DFT results

Bi2Mo3O12 (space group P21/c)
functional: optB88-vdW
lattice constant a: 7.751 Å
unit-cell edge length b: 11.501 Å
lattice parameter c: 11.879 Å
crystallographic angle β: 114.48 °

B3Cd4LuO10 (space group Cm, monoclinic)
functional: revPBE+D3
formation energy per atom: -1.96 eV atom⁻¹

topaz-OH (Al2H2O6Si) (space group Pnma, orthorhombic)
functional: LAK
formation energy per atom: -2.60 eV atom⁻¹

rock-salt barium oxide, using the r²SCAN-relaxed structure
functional: HSE06 with spin-orbit coupling
calculated bandgap energy: 3.28 eV
lab value: band gap = 3.98 eV (NaCl structure, 2 K, direct, at X)

hcp thulium (space group P63/mmc, hexagonal)
functional: revTPSS
bulk modulus B0: 48 GPa
lab value: bulk modulus = 44.5 GPa (hcp, 300 K)

half-Heusler CoHfSb
functional: HSE06+D3
V/N: 17.3 Å³/atom

BaCuFTe (space group P4/nmm, tetragonal)
functional: HSE06
lattice constant a: 4.426 Å
lattice parameter c: 9.505 Å
lab value: a = 4.43, c = 9.371 Å (cell quoted from ICSD entry 245624)

Ag2Sc (space group I4/mmm, tetragonal)
functional: revTPSS
V/N: 18.1 Å³/atom

L12 LuPt3 (space group Pm-3m)
functional: optB88-vdW
V/N: 17.0 Å³/atom
lab value: volume = 16.33 Å³/atom (diffraction)

arsenic triiodide (space group R-3, rhombohedral)
functional: optB86b-vdW
remark: it relaxed far from the starting structure
formation energy per atom: -0.19 eV atom⁻¹
lab value: formation enthalpy = -58.2 kJ/mol, or -0.151 eV/atom (D0_5, trigonal, 298 K)

gadolinium orthoferrite (GdFeO3), using the r²SCAN-relaxed structure
functional: HSE06
remark: on the structure from r²SCAN, of the electrons alone, at long wavelengths
refractive index n: 2.26
Δn: 0.0405

AgVO2(IO3)2 (space group Pccn)
functional: HSE06
calculated bandgap energy: 3.02 eV

zinc arsenide (space group P42/nmc, tetragonal)
functional: PBE
lattice constant a: 8.436 Å
lab value: a = 8.316, c = 11.76 Å (Zn3P2 type)

inverse spinel copper ferrite (space group Imma, orthorhombic)
functional: revPBE+D3
remark: D3 may have made this false
formation energy per atom: -0.99 eV atom⁻¹
lab value: CuFe2O4 (phase not stated): formation enthalpy = -230.69 kcal/mol (single crystal, 298 K)

lanthanum tetraboride (space group P4/mbm, tetragonal)
functional: RPBE
V/N: 11.4 Å³/atom
lab value: volume = 11.21 Å³/atom (diffraction)

Cu2SnS3 (space group Cc)
functional: r2SCAN+rVV10
lattice constant a: 6.614 Å
unit-cell edge length b: 11.451 Å
lattice parameter c: 6.634 Å
crystallographic angle β: 109.65 °
lab value: a = 6.653, b = 11.537, c = 6.665 Å (single crystal, single-crystal X-ray diffraction, on the paper's own axes)

1T-titanium disulfide
functional: HSEsol
lattice constant a: 3.376 Å
lattice parameter c: 5.830 Å
lab value: a = 3.407, c = 5.701 Å (hexagonal)

monazite neodymium phosphate
functional: optB86b-vdW
lattice constant a: 6.416 Å
unit-cell edge length b: 6.982 Å
lattice parameter c: 8.156 Å
crystallographic angle β: 126.27 °
lab value: b = 6.95 Å (diffraction, on the paper's own axes)

Al2Fe3O12Si3 (space group Ia-3d, cubic)
functional: PBEsol
formation energy per atom: -2.26 eV atom⁻¹
lab value: formation enthalpy = -5267 kJ/mol (almandine, 298 K)

alunite (Al3H6KO14S2)
functional: optB86b-vdW
V/N: 9.4 Å³/atom
lab value: volume = 9.32 Å³/atom (diffraction)

half-Heusler titanium cobalt antimonide (space group F-43m, cubic)
functional: r2SCAN0
net spin moment: 0.00 μB per atom

Ba3Se7Th (space group Imm2, orthorhombic)
functional: BEEF-vdW
calculated smallest valence-to-conduction band separation at the same k-point: 0.97 eV

RbCaF3 (space group Pm-3m)
functional: HSE06+D3
calculated smallest valence-to-conduction band separation at the same k-point: 8.90 eV
lab value: band gap = 10.9 eV

NaLiHSiB3O8 (space group P21/c)
functional: rVV10
calculated smallest valence-to-conduction band separation at the same k-point: 5.04 eV